DFT results

ordered In0.5GaAl0.5O3 [#146] (biaxially strained by -0.5% in the (0001) plane) was studied in HSE06@PBE, where its calculated smallest valence-to-conduction band gap at the same k-point equals 4.156 eV.
GeSi3O8 [Pmmm] (+1.5% shear strain between [001] and [100]) was studied in HSE06@PBE, where its calculated smallest valence-to-conduction band gap at the same k-point equals 5.973 eV.
Within LDA, Sr2TeCl2 [#72] is found to have a calculated smallest valence-to-conduction band gap at the same k-point of 2.284 eV.
Experimentally, unstrained Al2O3 (sapphire, R-3c) has a band gap of 9.25 eV. Within HSE06@PBE, θ-Al2O3 [C2/m] (-3% biaxial strain in the (001) plane, other dimensions held) is found to have a calculated smallest valence-to-conduction band gap at the same k-point of 7.396 eV.
ordered In0.5Ga0.5Se0.75Te0.25 [#156] ([11-20]–[0001] shear strain: +3.6%) was studied in HSE06, where its calculated smallest valence-to-conduction band gap at the same k-point equals 0.593 eV.
In the lab, AlAs (zincblende, F-43m) shows a smallest direct gap of 3.14 eV (300 K, transmission). Within HSE06, wurtzite AlAs [P63mc] is found to have a calculated smallest valence-to-conduction band gap at the same k-point of 2.393 eV.
antifluorite dilithium sulfide was studied in PBEsol, where its calculated smallest valence-to-conduction band gap at the same k-point equals 4.066 eV.
SbVC2 [#160] was studied in LDA, where its calculated smallest valence-to-conduction band gap at the same k-point equals 0.863 eV.
ordered Cd0.5Hg0.5S [#8] (+0.5% uniaxial strain parallel to [100]) was studied in HSE06@PBE, where its calculated smallest valence-to-conduction band gap at the same k-point equals 1.167 eV.
ordered Hf0.5Zr0.5O2 [#65] (+1% uniaxial strain parallel to [001]) was studied in GW (G0W0@PBEsol), where its calculated smallest valence-to-conduction band gap at the same k-point equals 5.253 eV.
Experimentally, BaSrTi2O6 (alloy, Pm-3m) has a smallest direct gap of 3.96 eV (film, optical transmittance). BaSrTi2O6 [Pmm2] (+2.25% uniaxial strain along [100]) was studied in GLLB-SC, where its calculated smallest valence-to-conduction band gap at the same k-point equals 4.056 eV.
In the lab, unstrained Al2S3 (α, P61) shows a band gap of 4.1 eV (300 K). Within PBEsol, Al2S3 (dialuminum trisulfide) [#9] (biaxially strained by -1.5% in the (001) plane) is found to have a calculated smallest valence-to-conduction band gap at the same k-point of 2.833 eV.
K5F3Cl2 [R-3m] (at 3 GPa) was studied in LDA, where its calculated smallest valence-to-conduction band gap at the same k-point equals 5.041 eV.
AgAl5Se8 [F-43m] was studied in HSE06@PBE, where its calculated smallest valence-to-conduction band gap at the same k-point equals 1.280 eV.
GaAl2B3N6 [#8] (ε = +1.5% along [010], all other strain components zero) was studied in PBE0@PBE, where its calculated smallest valence-to-conduction band gap at the same k-point equals 4.109 eV.
ordered Hf0.75Zr0.25O2 [#65] was studied in PBE0@PBE, where its calculated smallest valence-to-conduction band gap at the same k-point equals 6.114 eV.
ZnSiO3 (zinc metasilicate) [#72] (+1% uniaxial strain parallel to [010]) was studied in HSE06@PBE, where its calculated smallest valence-to-conduction band gap at the same k-point equals 5.571 eV.
Within PBE+D4, ZnSiN2 [R3m] is found to have a calculated smallest valence-to-conduction band gap at the same k-point of 0.917 eV.
NaLaZr2O6 [#38] was studied in r²SCAN+D3(BJ)-ATM, where its calculated smallest valence-to-conduction band gap at the same k-point equals 4.198 eV.
Within GW (G0W0@PBE), KAlMo2O8 (potassium aluminium molybdate) [#164] is found to have a calculated smallest valence-to-conduction band gap at the same k-point of 6.526 eV.
CdIn2GeO6 [#146] was studied in MS2, where its calculated smallest valence-to-conduction band gap at the same k-point equals 1.402 eV.
Within LAK, YSc2Ga2N5 [#160] is found to have a calculated smallest valence-to-conduction band gap at the same k-point of 1.572 eV.
Within HSE06@PBE, Y2CaSe4 [Fd-3m] is found to have a calculated smallest valence-to-conduction band gap at the same k-point of 3.123 eV.
antifluorite dilithium telluride [#225] was studied in HSE06@PBE, where its calculated smallest valence-to-conduction band gap at the same k-point equals 4.036 eV.
Within PBE, YSc4N5 [#71] (remark: doubtful: the gap is so narrow that the bands may be crossed or inverted) is found to have a calculated smallest valence-to-conduction band gap at the same k-point of 0.569 eV.
Measurements on unstrained LiNbO3 (R3c) find a smallest direct gap of 4.3 eV (single crystal, 298 K, direct transition). ferroelectric lithium metaniobate [#161] (ε = +2% along [11-20], all other strain components zero) was studied in HSE06@PBE, where its calculated smallest valence-to-conduction band gap at the same k-point equals 5.377 eV.
Within mBJ, ordered Zn0.5Hg0.5Se0.5Te0.5 [#160] (using the CdHgSeTe cell parameters) is found to have a calculated smallest valence-to-conduction band gap at the same k-point of 0.396 eV.
Experimentally, unstrained GeS (Pnma) has a smallest direct gap of 1.7 eV (single crystal, 20 K, photoreflectance). Within PBE0@PBE, α-germanium(II) sulfide (biaxially strained by +2% in the (100) plane) is found to have a calculated smallest valence-to-conduction band gap at the same k-point of 2.691 eV.
When unstrained BeTe (F-43m) is measured, the smallest direct gap is 4.1 eV (298 K). Within HSE06@PBE, wurtzite beryllium telluride (biaxially strained by -3.6% in the (0001) plane) is found to have a calculated smallest valence-to-conduction band gap at the same k-point of 3.541 eV.
Within PBEsol, Na5Cl4Br [R-3m] (-1.2% biaxial strain in the (0001) plane) is found to have a calculated smallest valence-to-conduction band gap at the same k-point of 4.129 eV.
Within PBE, Hf2As2S [#164] is found to have a calculated smallest valence-to-conduction band gap at the same k-point of 0.801 eV.
HfZr3O8 [P-4m2] (+2% uniaxial strain along [110]) was studied in HSE06@PBE, where its calculated smallest valence-to-conduction band gap at the same k-point equals 6.065 eV.